Computed values

Within SevenNet-0 (machine-learned potential), GeSi11C2 (R3m, No. 160) (-0.8% [0001] uniaxial strain) is found to have a volume of 17 Å³/atom. Within SevenNet-0 (machine-learned potential), CdZnSr2O2Se2 (Cm, No. 8) is found to have a shear modulus (Hill average) of 23.06 GPa, a Young's modulus (Hill average) of 59.96 GPa, a Poisson's ratio (Hill average) of 0.300, a longitudinal speed of sound in a polycrystal of 4.070 km/s, a transverse speed of sound in a polycrystal of 2.175 km/s and an elastic Debye temperature of 253.9 K. BiYCd2O6 (R3, No. 146) was studied in r2SCAN meta-GGA (remark: without LO-TO splitting), where its highest zone-center phonon equals 634 cm-1. Within DFT (PBEsol), PtY (Cmcm, No. 63) is found to have a volume of 22 Å³/atom. Within optB88-vdW, cubic CaFeO3 (Pm-3m) (on the lattice of SrFeO3) is found to have a magnetic moment of 0.7 μB/atom. Within r2SCAN meta-GGA, Ru2Ti2CN (Imm2, No. 44) is found to have a volume of 12 Å³/atom. Within M05-2X, KCsS2 (Imm2, No. 44) is found to have a theoretical smallest direct gap of 5.073 eV. Within DFT (PBEsol), AlZn2NaTe4 (I-42m, No. 121) (remark: without LO-TO splitting) is found to have a highest zone-center phonon of 311 cm-1. Zn2PBr (I-42d) was studied in DFT (PBEsol), where its formation energy equals -0.5 eV/atom. Y2SrP (R-3m, No. 166) was studied in DFT (PBEsol), where its elastic constant C13 equals 15.79 GPa, its elastic constant C33 equals 67.60 GPa, its elastic constant C44 equals 7.85 GPa, its Drude plasma energy (mean over directions) equals 2.509 eV, its Drude plasma energy (in the basal plane) equals 2.784 eV and its Drude plasma energy (along c) equals 1.839 eV. copper(III) fluoride (R-3c, No. 167) (+2.4% (10-10) biaxial strain) was studied in r2SCAN meta-GGA, where its volume equals 12 Å³/atom. PdSrCl6 (R-3m, No. 166) was studied in r2SCAN meta-GGA (remark: without LO-TO splitting), where its highest zone-center phonon equals 321 cm-1. Mg2GeO4 (Imma) (+1% uniaxial strain along [001]) was studied in rigid-ion Morse (force field), where its volume equals 11 Å³/atom. When unstrained Mg2GeO4 (Fd-3m) is measured, the volume is 10.01 Å³/atom (diffraction). Within r²SCAN+SOC, La2AsTe (R-3m, No. 166) (+0.5% (11-20) biaxial strain) is found to have a volume of 32 Å³/atom. LiNbOsPb (F-43m) (on the lattice of LiNbOsSn) was studied in r2SCAN meta-GGA (remark: without LO-TO splitting), where its highest zone-center phonon equals 396 cm-1. Within r²SCAN+D3(BJ)-ATM, NaAl2BiO6 (R3) is found to have a theoretical band gap of 1.2 eV. Within SevenNet-0 (machine-learned potential), spinel MgV2O4 (Fd-3m) (+0.8% uniaxial strain along [001]) (remark: not the ground state) is found to have an energy relative to the unstrained cell of -0.016 meV/atom and a uniaxial stress, positive in tension of -0.023 GPa. In2YCsCl6 (R3, No. 146) was studied in DFT (PBEsol), where its electron effective mass equals 1.20 m_e. CaAgRhH6 (F-43m) (-1.5% uniaxial strain along [001]) was studied in DFT (PBEsol) (remark: without LO-TO splitting), where its highest zone-center phonon equals 1906 cm-1. Si5C (P3m1, No. 156) (under 4 GPa) was studied in DFT (PBEsol) (remark: without LO-TO splitting), where its highest zone-center phonon equals 733 cm-1. Nb2YK2CsO8 (P-3m1, No. 164) was studied in DFT (PBEsol), where its electron effective mass equals 0.98 m_e. Cu3Au-type Ir3V was studied in BEEF-vdW, where its volume equals 14 Å³/atom. In experiments on it, the volume is 13.85 Å³/atom (diffraction). SnInNb (Cmcm, No. 63) was studied in HSE06 hybrid DFT, where its formation energy equals 0.0 eV/atom. Within HSE06 hybrid DFT, Heusler AlRu2Nb is found to have a lowest optical phonon at the zone centre (negative if imaginary) of 210.4 cm⁻¹.